Simulation summary

We ran GW (G₀W₀@PBE) on cubic strontium hafnium oxide (SrHfO3) (Pm-3m, #221) (on the lattice of SrTiO3) and found that its calculated E_gap is 5.9 eV. In experiments on unstrained SrHfO3 (cubic perovskite, Pm-3m), the band gap is 6.1 eV. We ran MACE-MPA-0+D3(BJ) (machine-learned potential) on orthorhombic Ba2SrTi3O9 (Cmmm, #65) (-2.25% uniaxial strain along [001], other dimensions held) and found that its energy difference ΔE with respect to the unstrained lattice is 6.686 meV/atom and its σ (uniaxial, tension positive) is -7.886 GPa. We ran PET-MAD-S 1.6 (machine-learned potential) on rhombohedral elemental bismuth (-0.75% biaxial strain in the (0001) plane) and found that its energy difference ΔE with respect to the unstrained lattice is 0.745 meV/atom and its average in-plane stress (tensile positive) is -0.450 GPa. We ran GGA-PBEsol on hexagonal Ti3Co3Si2Ge (P-6, #174) (+2% biaxial strain in the (0001) plane, other dimensions held) and found that its density of electronic states g(E) within roughly 0.2 eV on either side of the Fermi level is 0.849 states/eV per atom, its DOS spin polarization near EF is 6.51 %, its highest spin magnetic moment among all atomic sites is 0.215 Bohr magnetons, its energy difference ΔE with respect to the unstrained lattice is 12.98 meV/atom and its average in-plane stress (tensile positive) is 7.700 GPa. We ran PBE+D3(BJ) on monoclinic indium(II) selenide and found that its volume per atom is 26 Å³/atom. When trigonal Hg4SSeTe2 (P3m1, #156) (+1.6% uniaxial strain along [0001]) is calculated with r2SCAN meta-GGA, the unit-cell parameter a is 4.449 angstrom, the cell length c is 29.76 angstrom, the density ρ is 7.608 g/cm³, the ⟨dNN⟩ is 2.710 angstrom, the minimum distance from Se to its nearest neighbors is 2.697 angstrom and the distance from Se to its farthest first-shell neighbor is 2.722 angstrom. When BaSr2Ti3O9 (P-3m1) is calculated with GGA-PBE, the calculated E_gap is 1.8 eV. We ran r2SCAN meta-GGA on monoclinic Ge3Si8C (Cm, #8) (-4.5% uniaxial strain along [100], other dimensions held) (remark: doubtful) and found that its energy difference ΔE with respect to the unstrained lattice is 15.23 meV/atom. We ran GGA-PBEsol on monoclinic CdMnSeTe (Cm, #8) (-1.5% biaxial strain in the (001) plane) and found that its net magnetic moment μ is 1.2 μ_B/atom. When monoclinic hafnium germanate (HfGeO4) (C2/m, #12) is calculated with HSEsol, the calculated E_gap is 5.2 eV. We ran MACE-MPA-0 (machine-learned potential) on cubic NaLiTi4O8 (F-43m, #216) and found that its bulk modulus K is 130 GPa. When PbFCl-type BaFI (-1.5% uniaxial strain along [110]) is calculated with GGA-PBE, the volume per atom is 31 Å³/atom. Experiment gives unstrained BaFI (P4/nmm) a volume of 28.74 Å³/atom (diffraction). When monoclinic ordered W0.5Mo0.5 (P21/m, #11) is calculated with PBE+rVV10L, the density of electronic states g(E) within roughly 0.2 eV on either side of the Fermi level is 0.535 states/eV per atom and the ⟨vF⟩ is 7.171 10⁵ m/s. When rhombohedral Zn2SnGeO6 (R3, #146) is calculated with MS2, the calculated E_gap is 1.6 eV. When hexagonal NbV4MoC6 (P-6m2, #187) is calculated with PET-OMat-S (machine-learned potential), the bulk modulus K is 309 GPa. We ran GGA-PBEsol on LaScO3 (P3m1) and found that its volume per atom is 14 Å³/atom. When LaScO3 (Pnma) is measured, the volume is 13.31 Å³/atom (diffraction). We ran HSE06@PBE on h-tungstic oxide (P6/mmm, #191) (-0.5% uniaxial strain along [11-20]) and found that its calculated minimum vertical band gap is 2.913 eV. As measured, unstrained WO3 (P21/c) has a smallest direct gap of 3.5 eV (direct optical gap, photoelectrochemical). We ran GGA-PBE on trigonal Hg4S2SeTe (P3m1, #156) (P3m1 order with 10% unlike pairs) (remark: doubtful: it includes the strain energy of another functional's geometry) and found that its total energy with respect to the P3m1 configuration with 40% unlike-atom pairs is -0.663 meV/atom. When monoclinic ordered PbS0.2Te0.8 (C2/m, #12) is calculated with GGA-PBEsol, the volume per atom is 32 Å³/atom. When rhombohedral Fe3Co3Si2 (R3m, #160) (-4.5% biaxial strain in the (0001) plane) is calculated with PET-OMat-S (machine-learned potential), the energy difference ΔE with respect to the unstrained lattice is 64.13 meV/atom and the average in-plane stress (tensile positive) is -21.80 GPa. We ran GGA-PBEsol on In5P3As2 (Imm2) and found that its unit-cell parameter a is 4.217 angstrom, its unit-cell edge length b is 21.08 angstrom, its cell length c is 5.952 angstrom, its density ρ is 5.126 g/cm³ and its ⟨dNN⟩ is 2.562 angstrom. When Ga3AlSb4 (Amm2) (+2% uniaxial strain along [010]) is calculated with PBE0@PBE, the calculated minimum vertical band gap is 1.516 eV. When tetragonal InGaPAs (P-4m2, #115) (+1.5% biaxial strain in the (001) plane, other dimensions held) is calculated with GGA-PBEsol, the ⟨dNN⟩ is 2.493 angstrom, the minimum distance from Ga to its nearest neighbors is 2.430 angstrom and the distance from Ga to its farthest first-shell neighbor is 2.489 angstrom. We ran GGA-PBE on orthorhombic TaTiO4 (Cmmm, #65) and found that its density ρ is 7.112 g/cm³, its ⟨dNN⟩ is 2.012 angstrom, its unit-cell parameter a is 6.663 angstrom, its unit-cell edge length b is 6.797 angstrom, its cell length c is 3.019 angstrom and its mean bond length between the Ta site and its 6 nearest neighbours is 2.019 angstrom.